Simulation summary

As measured, unstrained GaN (wurtzite, P63mc) has a hole mass of 0.8 m_e. Within PBE+D3(BJ), wurtzite gallium mononitride (biaxial ε∥ = -0.75%, (0001) plane) is found to have a hole effective mass (harmonic mean over directions) of 0.417 m_e, a strain energy of 1.767 meV per atom and a mean in-plane stress σ∥ (positive = tensile) of -3.194 GPa.

When MgO2 (Pa-3) is measured, the formation enthalpy is -148.9 kcal/mol (298 K). MgO2 (Pa-3) was studied in revTPSS (remark: doubtful: it includes the strain energy of another functional's geometry), where its heat of formation equals -1.76 eV atom⁻¹.

NbMoN2 (niobium molybdenum nitride) (P6_3/mmc) was studied in GGA-PBE, where its heat of formation equals -0.74 eV atom⁻¹.

Within GGA-PBE, InAl2PAs2 (Imm2) (biaxial ε∥ = -2.4%, (010) plane) is found to have a strain energy of 12.10 meV per atom and a mean in-plane stress σ∥ (positive = tensile) of -3.351 GPa.

Within GGA-PBE, In3NTe3 (P-62m) is found to have a cell volume per atom of 28.0 Å^3/atom.

Within LDA, α-Sr3P2O8 (R-3m) (biaxial ε∥ = -0.8%, (0001) plane) is found to have a lowest optical phonon frequency at Γ (imaginary shown as negative) of 59.94 cm^-1, a ⟨ε∞⟩ of 3.252, a n∞ (orientational average) of 1.803 and a linear birefringence (e-ray index minus o-ray index) of 0.011.

Within PET-MAD-S 1.6 (machine-learned potential), Sn3SiGe4 (P-43m) (biaxial ε∥ = +1.6%, (001) plane) is found to have a strain energy of 3.426 meV per atom and a mean in-plane stress σ∥ (positive = tensile) of 1.271 GPa.

pyrochlore lutetium hafnate was studied in GGA-PBEsol, where its bulk modulus B equals 188 GPa.

Within PBE+U, Mn2Cu5O6 (manganese copper oxide) (P-31m) is found to have a cell volume per atom of 11.1 Å^3/atom.

Mg2CeCu9 intermetallic (P6_3/mmc) was studied in LDA, where its cell volume per atom equals 13.6 Å^3/atom.

In2Ga2Al3P7 (I-4m2) (-3% uniaxial strain along [001]) was studied in GGA-PBEsol, where its calculated bandgap energy equals 1.26 eV.

Within GGA-PBEsol, FeMnNi intermetallic (P3m1) is found to have a calculated bandgap energy of 0.00 eV.

Within LDA, MnFePtNi intermetallic (Pmmm) (biaxial ε∥ = -2.4%, (001) plane) is found to have a magnetic moment of 0.00 μB per atom.

dicesium sulfide (P6_3/mmc) was studied in GGA-PBEsol, where its c33 equals 23.81 GPa and its c44 equals 11.27 GPa.

CuAlMo2S8 (copper aluminum molybdenum sulfide) (P2) was studied in PET-MAD-S 1.6 (machine-learned potential), where its lowest optical phonon frequency at Γ (imaginary shown as negative) equals 60.91 cm^-1.

Within PW91, zinc silicon nitride (P-6m2) is found to have a heat of formation of 0.27 eV atom⁻¹.

Within GGA-PBEsol, Y2Se2Te (I-4m2) (under 6 GPa pressure) is found to have a relative volume variation of -9.427 %.

Within rigid-ion Morse (force field), SnGeO4 (Cmmm) (under 2.5 GPa pressure) is found to have a lowest optical phonon frequency at Γ (imaginary shown as negative) of 172.2 cm^-1.

CoCuSn2 (P-3m1) (-1.5% biaxial strain in the (11-20) plane) was studied in r²SCAN, where its calculated bandgap energy equals 0.00 eV.

HfGeSi2O8 (C2) was studied in GGA-PBEsol, where its calculated density equals 3.585 g/cm^3, its average nearest-neighbor distance ⟨dNN⟩ equals 1.673 Å and its angle β between the conventional lattice vectors a and c equals 90.93 °.

titanium orthosilicate (C2) (biaxial ε∥ = +1%, (001) plane) was studied in rigid-ion Morse (force field), where its strain energy equals 2.449 meV per atom and its mean in-plane stress σ∥ (positive = tensile) equals 1.946 GPa.

Al5AsSb4 (R3m) (biaxial ε∥ = +1%, (0001) plane) was studied in GGA-PBEsol, where its cell parameter a equals 4.338 Å, its cell length c equals 52.31 Å, its calculated density equals 4.071 g/cm^3, its average nearest-neighbor distance ⟨dNN⟩ equals 2.617 Å, its distance from aluminum to the closest atom in its first coordination shell equals 2.471 Å and its distance from Al to its farthest first-shell neighbor equals 2.670 Å.

ZrWMo2S8 (zirconium tungsten molybdenum sulfide) (Pmm2) (under uniaxial strain of +1% in the [100] direction) was studied in PBE+D3(BJ), where its strain energy equals 0.987 meV per atom and its uniaxial normal stress (compression negative) equals 1.798 GPa.

InGaPAs (R3m) (biaxial ε∥ = +0.75%, (0001) plane) was studied in LDA, where its strain energy equals 1.087 meV per atom and its mean in-plane stress σ∥ (positive = tensile) equals 1.049 GPa.

LaCo2P2 (lanthanum cobalt phosphide) (I4/mmm) (cell parameters taken from LaCo2B2) was studied in GGA-PBEsol, where its average nearest-neighbor distance ⟨dNN⟩ equals 2.285 Å and its average P-site bond length (4 nearest neighbors) equals 2.143 Å.

Within MACE-MPA-0 (machine-learned potential), Ru5Co3Ni2 intermetallic (Cmmm) is found to have a polycrystalline shear modulus in the Voigt-Reuss-Hill approximation of 133.0 GPa and a VRH-averaged elastic modulus E of 341.0 GPa.

Within GGA-PBE, zirconium(IV) molybdate (C2/c) (+3% biaxial (010) strain at constant perpendicular cell length) is found to have a hole effective mass (harmonic mean over directions) of 2.080 m_e and a mean in-plane stress σ∥ (positive = tensile) of 6.778 GPa.

Within HSE06@PBE, a sheet of SnSSe (+2.4% uniaxial strain along a shortest lattice vector, other dimensions held) (remark: doubtful) is found to have an electron affinity of 5.35 eV.

HfCo5NiGe6 (hafnium cobalt nickel germanide) (Cmm2) (under 5 GPa pressure) was studied in r²SCAN, where its distance from Hf to its farthest first-shell neighbor equals 3.153 Å.

PtCu3 (Pm-3m) was studied in revPBE, where its cell volume per atom equals 13.2 Å^3/atom.

Measurements on unstrained MnO2 (P42/mnm) find an ordered moment of 2.34 μB (for Mn). Within GGA-PBEsol, beta-MnO2 (P42/mnm) (+2% uniaxial strain along [001], other dimensions held) is found to have an electronic density of states near the Fermi level (within about 0.2 eV) of 0.228 states/eV per atom, a maximum site-projected spin moment of 2.476 Bohr magnetons, a strain energy of 4.580 meV per atom and a uniaxial normal stress (compression negative) of 8.747 GPa.

Within GGA-PBE, ScTi3Al12 (P4mm) is found to have a calculated density of 3.274 g/cm^3, an average nearest-neighbor distance ⟨dNN⟩ of 2.780 Å, a cell parameter a of 3.936 Å, a cell length c of 16.78 Å and an average Ti-site bond length (12 nearest neighbors) of 2.834 Å.